Simulation summary

Br1 Cl3 Cs1 O1 Ta1 (P1) by r2SCAN -> density ρ 4.231 g/cm³, average nearest-neighbor distance 2.396 Å, unit-cell parameter a 3.960 Å, lattice parameter b 6.875 Å, unit-cell edge length c 8.176 Å, mean first-shell distance at the Ta site 1.805 Å
As2 La1 Mg2 (C2/m) by optPBE-vdW -> DOS within ~0.4 eV of EF 0.414 states/eV per atom
Co1 Cr1 F6 (R-3), in the CoWF6 lattice by PBEsol -> wavenumber of the lowest-lying optical phonon at the Brillouin zone centre (negative if imaginary) 67.17 cm^-1
ditantalum nitride (P63/mmc), in the Mo2N lattice by revTPSS -> DOS within ~0.2 eV of EF 0.430 states/eV per atom
Ca2SiO4 (Fddd) by PBE0+SOC -> computed smallest direct gap 6.949 eV, shear modulus (VRH average) 49.17 GPa, aggregate Young's modulus Y (VRH) 127.7 GPa, Poisson's ratio (Voigt–Reuss–Hill average) 0.298, aggregate compressional wave velocity VP 7.417 km/s, polycrystalline shear wave velocity 3.978 km/s [observed: Ca2SiO4 (phase not stated): Young's modulus = 140 GPa]
LiCa2AgI6 (R3) by PBEsol -> bulk modulus K 23 GPa
Co2HfSi2 (I4/mmm), -0.75% biaxial strain in the (100) plane by PBEsol (remark: without LO-TO splitting) -> maximum zone-center phonon frequency (no LO-TO splitting) 543 cm^-1
B1 Ga5 In1 P7 (R3m), in the InGa5BAs7 lattice by r2SCAN -> wavenumber of the lowest-lying optical phonon at the Brillouin zone centre (negative if imaginary) 42.68 cm^-1
Be1 Mg4 S4 Te1 (R3m) by r2SCAN -> computed energy band gap 1.70 eV
BaZn2AlGe (Fmm2) by HISS -> computed energy band gap 0.00 eV
Cu1 Ga1 Mn1 (P63/mmc) by r2SCAN (remark: doubtful) -> wavenumber of the lowest-lying optical phonon at the Brillouin zone centre (negative if imaginary) 83.56 cm^-1
La2PtSe (P4/mmm) by WC -> DOS within ~0.2 eV of EF 1.079 states/eV per atom, average Fermi velocity 3.704 10⁵ m/s
ordered Rb0.25K0.75NaS (I4mm) by r2SCAN -> static relative permittivity 8.1
As2 S1 Sc3 (Immm), (100) biaxial strain, ε∥ = -3%, ε⊥ = 0 by PBEsol (remark: doubtful: the average over energy may be far from the value at the Fermi level itself, and can even change the other way) -> DOS within ~0.2 eV of EF 0.279 states/eV per atom
Co1 K1 S2 (R3m) by PET-OMat-S (machine-learned potential) (remark: without LO-TO splitting) -> maximum zone-center phonon frequency (no LO-TO splitting) 328 cm^-1
CdB2GeO6 (R-3) by LDA -> Debye temperature ΘD from the average sound velocity 597.6 K
Au1 O2 Rb1 Se1 (C2/c) by r²SCAN+D3(BJ)-ATM -> orientationally averaged effective hole mass (harmonic average) 2.220 m_0
lutetium hexaboride (Pm-3m) by PBEsol -> wavenumber of the lowest-lying optical phonon at the Brillouin zone centre (negative if imaginary) 37.09 cm^-1
ordered Zn0.5Hg0.5SnP1.5Sb0.5 (P1) by r2SCAN -> density ρ 5.727 g/cm³, average nearest-neighbor distance 2.480 Å, unit-cell parameter a 5.926 Å, lattice parameter b 5.948 Å, unit-cell edge length c 7.214 Å, mean distance d_avg of the 4 nearest atoms from the Hg site 2.617 Å
LaCuO3 (R-3c), -0.5% biaxial strain in the (10-10) plane by PET-OMAD-S (machine-learned potential) -> wavenumber of the lowest-lying optical phonon at the Brillouin zone centre (negative if imaginary) 92.97 cm^-1
Au1 In1 Sb2 (P3m1), in the InGaSb2 lattice by r²SCAN+D4 -> DOS within ~0.2 eV of EF 0.820 states/eV per atom, average Fermi velocity 4.582 10⁵ m/s
Ag2 Al2 O1 S3 (Pc) by HSE06 -> atomic volume 19.7 Å3/atom
Al3 Au4 (I4/mmm) by PBEsol -> E_f -0.40 eV per atom
D019 Fe3Ga, ε_biax = +0.8% in the (10-10) plane by optB86b-vdW -> computed energy band gap 0.00 eV
In1 S1 Te1 Y1 (R3m) by PBEsol -> orientationally averaged effective hole mass (harmonic average) 0.231 m_0, shear modulus (VRH average) 16.64 GPa, aggregate Young's modulus Y (VRH) 42.93 GPa, second-order elastic constant C11 61.97 GPa, second-order elastic constant C12 22.56 GPa
Cu1 O1 Rb1 (I4/mmm) by r2SCAN -> wavenumber of the lowest-lying optical phonon at the Brillouin zone centre (negative if imaginary) 49.04 cm^-1, directionally averaged lattice thermal conductivity κL at 300 K 1.933 W/(m K), lattice contribution to the thermal conductivity normal to the c axis at 300 K 1.903 W/(m K), κL along the c axis at 300 K 1.993 W/(m K), κl,avg (300 K, no isotope scattering) 1.939 W/(m K)
V2PdAuS4 (P-3m1) by PBEsol -> bulk modulus K 128 GPa
zinc sulfide (P3m1), ε_biax = +0.8% in the (0001) plane by r2SCAN (remark: without LO-TO splitting) -> maximum zone-center phonon frequency (no LO-TO splitting) 339 cm^-1 [observed: unstrained ZnS (F-43m): highest zone-centre phonon = 277 cm⁻¹ (Raman scattering at room temperature)]
Ag1 I1 O2 Sr2 (R-3m) by PET-MAD-S 1.6 (machine-learned potential) -> wavenumber of the lowest-lying optical phonon at the Brillouin zone centre (negative if imaginary) 52.91 cm^-1, directionally averaged lattice thermal conductivity κL at 300 K 4.389 W/(m K), lattice contribution to the thermal conductivity normal to the c axis at 300 K 4.709 W/(m K), κL along the c axis at 300 K 3.749 W/(m K), κl,avg (300 K, no isotope scattering) 4.412 W/(m K)
Sn1 Ta1 Ti2 (Fm-3m) by MS-B86bl -> atomic volume 17.7 Å3/atom
3R-WS2 (R3m) by r²SCAN+D3(BJ) -> wavenumber of the lowest-lying optical phonon at the Brillouin zone centre (negative if imaginary) 299.8 cm^-1, directionally averaged lattice thermal conductivity κL at 300 K 131.1 W/(m K), lattice contribution to the thermal conductivity normal to the c axis at 300 K 194.9 W/(m K), κl,avg (300 K, no isotope scattering) 181.1 W/(m K) [observed: WS2 (P63/mmc): thermal conductivity = 53 W/(m K) (bilayer), thermal conductivity = 124 W/(m K) (in the basal plane, 295 K)]
cesium niobate (P4mm) by CAM-B3LYP -> computed smallest direct gap 6.906 eV